Simulation summary

compound; symmetry; system; method; remark; result; observed
Hf2CrN3; P-3m1; (10-10) surface, 8.2 Å film; RPBE; doubtful: it includes the strain energy of another functional's geometry; surface energy γ 2.34 J/m2; -
L1₁-ordered PtCu(10-10) surface; -; thickness t = 6.3 Å; DFT (PBE); -; surface energy γ 1.75 J/m2; -
aluminum nitride(11-20) surface; -; thickness t = 4.7 Å; DFT (PBEsol); -; calculated band gap 2.02 eV; bulk AlN (wurtzite, P63mc): band gap = 6.2 eV (300 K, direct)
In2AlAs2Sb; Imm2, no. 44; Ge substituting for In (next to 4 As), substituted fraction x = 1/10; DFT (PBEsol); doubtful; substitutional energy 0.82 eV; -
gamma-CsPbI3; Pnma; -; DFT (PBE); -; "lattice constant a 10.84 Å; cell length b 4.883 Å; unit-cell edge length c 18.15 Å; ρ 4.983 g/cm^3; mean NN distance 3.363 Å; minimum nearest-neighbour distance 3.127 Å"; a = 10.455, b = 4.801, c = 17.773 Å (powder X-ray diffraction, on the paper's own axes)
germanium selenide; -; neutral Ge monovacancy in a sheet, 36 atoms per supercell; DFT (PBE); -; "calculated largest spacing between adjacent energy levels near the Fermi level 1.144 eV; calculated energy gap between occupied and unoccupied states 0.000 eV"; -
LaAlH6(11-20) surface; R-3m, no. 166; thickness t = 12.9 Å; DFT (PBEsol); -; "slab thickness between the outermost nuclei 11.98 Å; minimum nearest-neighbour distance 1.704 Å"; -
Pb3Se2Te; Immm; (001) surface, 6.6 Å film; DFT (PBEsol); -; workfunction 4.20 eV; -
GeSiN2O; Cm; neutral N vacancy (next to 2 Ge and 1 Si), 30-atom cell, from the pure elements; DFT-LDA; doubtful; E_f 4.20 eV; -
YTaO4; P21; (001) surface, 10.8 Å film; r2SCAN meta-GGA; -; ionisation energy 3.67 eV; -
W3MoS8; Cm, no. 8; -; DFT-LDA; doubtful: it includes the strain energy of another functional's geometry; enthalpy of formation -1.05 eV/atom; -
RuPd2NiGe2(100) surface; P4/nmm, no. 129; thickness t = 7.3 Å; DFT (PBEsol); -; density of electronic states g(E) within roughly 0.2 eV on either side of the Fermi level 0.721 states/eV per atom; -
α-potassium hydrogen difluoride(100) surface; -; thickness t = 8.2 Å; DFT (PBE); -; EA 0.75 eV; -
SnGeSi6O16; C2, no. 5; -; SCAN; doubtful: it includes the strain energy of another functional's geometry; ΔE_mix vs. C2 GeSi3O8 and C2 SnSi3O8 0.911 meV atom⁻¹; -
molybdenum diphosphide(010) surface; Cmc21, no. 36; thickness t = 16.8 Å; PET-MAD-S 1.6 (machine-learned potential); -; surface energy γ 1.36 J/m2; -
Cd2PI; P3m1; (11-20) surface, 4.3 Å film; DFT (PBE); doubtful: it includes the strain energy of another functional's geometry; surface energy γ 0.22 J/m2; -
titanium monosilicide; -; (010) film, ≈8 Å thick, Ti → Hf substitution at the outermost Ti sites; DFT (PBE); -; density of electronic states g(E) within roughly 0.2 eV on either side of the Fermi level 0.607 states/eV per atom; -
zinc-blende cadmium selenide; F-43m, no. 216; Ag substituting for Cd, substituted fraction x = 1/16; DFT (PBEsol); doubtful; calculated largest spacing between adjacent energy levels near the Fermi level 0.303 eV; undoped CdSe (zincblende, F-43m): band gap = 1.67 eV
Ag2CuSn(100) surface; P21/m, no. 11; thickness t = 4.9 Å; DFT (PBEsol); -; surface energy γ 0.79 J/m2; -
Te5S3; Pm-3m; -; DFT (PBE); -; "density of electronic states g(E) within roughly 0.4 eV on either side of the Fermi level 0.595 states/eV per atom; highest phonon frequency at q = 0 for the cell used in the calculation 200.5 cm⁻¹"; -
GaAlO3(0001) surface; R-3, no. 148; thickness t = 13.4 Å; WC; -; ionisation energy 6.62 eV; -
Zr3CN2; P-3m1, no. 164; neutral C monovacancy, 24 atoms per supercell; DFT (PBEsol); -; "average displacement of first-nearest-neighbor atoms away from the defect site 0.064 Å; maximum displacement of a host atom from its unrelaxed position 0.065 Å"; -
FePtPd2Ni4; Pmm2, no. 25; biaxially strained by -0.5% in the (010) plane (tetragonal {100}); DFT (PBEsol); -; "lattice constant a 3.675 Å; cell length b 3.733 Å; unit-cell edge length c 7.124 Å"; -
HfTiSi4; Amm2, no. 38; -; MACE-MPA-0 (machine-learned potential); -; lowest q = 0 optical phonon frequency ν_opt (minus sign if imaginary) 131.2 cm⁻¹; -